DFT results

Task: estimate the PBE+D3(BJ) result for a 2D sheet of tantalum tungsten selenide TaWSe4 [C2/m] (layer count 2).
Answer: work function φ 5.32 eV

Q: What does PBEsol give for the (11-20) intermetallic RhCo surface [R-3m] (d_slab = 6.5 Å)?
A: The specific surface energy is 2.64 J/m^2.

Task: estimate the PBE result for the (010) facet of niobium arsenide NbAs2 [C2/m] (d_slab = 6.8 Å).
Answer: work function φ 4.48 eV

Task: estimate the PBEsol result for the (010) facet of hafnium titanium silicide HfTiSi2 [P21/m] (d_slab = 7.4 Å).
Answer: specific surface energy 2.11 J/m^2

Task: estimate the PBE result for Si3Ge [P-4m2].
Answer: mean atomic volume 21.3 A^3/atom

Q: What does HSE06 give for Ge2BiSbTe5 [Cm] (remark: doubtful: it includes the strain energy of another functional's geometry)?
A: The ΔH_mix relative to Ge2Bi2Te5 (Cm) and Ge2Sb2Te5 (Cm) is 0.311 meV per atom.

Task: estimate the r2SCAN result for V_Al^0 in barium aluminum germanide BaAlGe [P-6m2] (vs. pure elements, 24 atoms/cell).
Answer: formation energy 1.14 eV

When Zn4CdS5 (alloy, F-43m) is measured, the band gap is 3.25 eV (film, 190 nm, optical absorption).
Q: What does PBEsol give for Li substituting for Zn (site 1 of 2) in Zn4CdS5 [I-4m2] (25% Li)?
A: The theoretical maximum gap around the Fermi energy is 1.972 eV and the theoretical gap between the highest occupied and lowest unoccupied levels is 0.000 eV.

Task: estimate the HSE06@PBE result for KHInBP2O9 [P-1].
Answer: theoretical E_g 5.96 eV

Task: estimate the PBEsol result for the (11-20) AlInAsSb surface [P3m1] (d_slab = 4.3 Å).
Answer: valence band maximum below the vacuum level 5.32 eV

Q: What does r²SCAN+D3(BJ)-ATM give for the indium gallium arsenide InGa3As4 [P-43m]?
A: The mean atomic volume is 23.8 A^3/atom.

Q: What does PBE+D3(BJ) give for a 2D sheet of Sb2Se3 [Pnma] (thickness 1 layer)?
A: The avg. NN distance r_NN is 2.716 Å, the height difference Δz between the highest and lowest atoms is 6.252 Å, the unit cell dimension a is 3.991 Å and the b-axis length is 9.716 Å.

Task: estimate the LDA result for the (10-10) Hg2SSe surface [P63mc] (d_slab = 3.8 Å).
Answer: specific surface energy 0.36 J/m^2

Task: estimate the PBE+D3(BJ) result for V_S^0 (site 5 of 6) in Mo3TaS6Se2 [Pm] (vs. pure elements, 24 atoms/cell).
Answer: formation energy 3.59 eV

Task: estimate the PBE result for SnGe3F8 [C2].
Answer: harmonic average of the effective mass of holes over crystal directions 1.851 mₑ

Task: estimate the PBEsol result for the (11-20) ZnCdSSe surface [R3m] (d_slab = 8.1 Å).
Answer: avg. NN distance r_NN 2.360 Å, z_max − z_min of the slab's atomic positions 6.533 Å and shortest nearest-neighbor distance 2.251 Å

Task: estimate the PBE result for the (100) Ni2LaB2C surface [I4/mmm] (d_slab = 5.7 Å).
Answer: specific surface energy 1.70 J/m^2

Q: What does rev-vdW-DF2 give for a sheet of GeBi2Te4 [R3m] (2 layers)?
A: The avg. NN distance r_NN is 3.034 Å, the height difference Δz between the highest and lowest atoms is 25.31 Å and the avg. interlayer spacing is 14.04 Å.

Q: What does PBEsol give for the (11-20) surface of MoTiC2 [P-6m2] (5.4 Å film)?
A: The avg. NN distance r_NN is 2.009 Å and the shortest nearest-neighbor distance is 1.927 Å.

Experiment gives InP (F-43m) a = 5.869 Å (300 K, Debye-Scherrer powder XRD) and a density of 4.8 g/cm³ (given as specific gravity).
Task: estimate the PBE result for zincblende InP.
Answer: unit cell dimension a 5.959 Å, mass density 4.577 g/cm³, avg. NN distance r_NN 2.580 Å and shortest nearest-neighbor distance 2.580 Å

Task: estimate the PBE result for In_Si in 2H-SiC [P63mc] (1-in-18 replacement) (remark: doubtful).
Answer: cell spin magnetic moment 0.330 Bohr magnetons and maximum local spin moment 0.033 Bohr magnetons

Q: What does HSE06@PBE give for the (11-20) surface of CdZnTe2 [P3m1] (9.0 Å film)?
A: The theoretical E_g is 2.41 eV.

Q: What does PBE give for the (11-20) facet of lithium niobium bismuth oxide Li2NbBiO6 [R-3] (d_slab = 10.4 Å) (remark: doubtful: it includes the strain energy of another functional's geometry)?
A: The specific surface energy is 0.84 J/m^2.

In experiments on OsSb2 (Pnnm), the volume is 20.95 Å³/atom (diffraction).
Q: What does LDA give for OsSb2 [Pnnm]?
A: The mean atomic volume is 21.3 A^3/atom.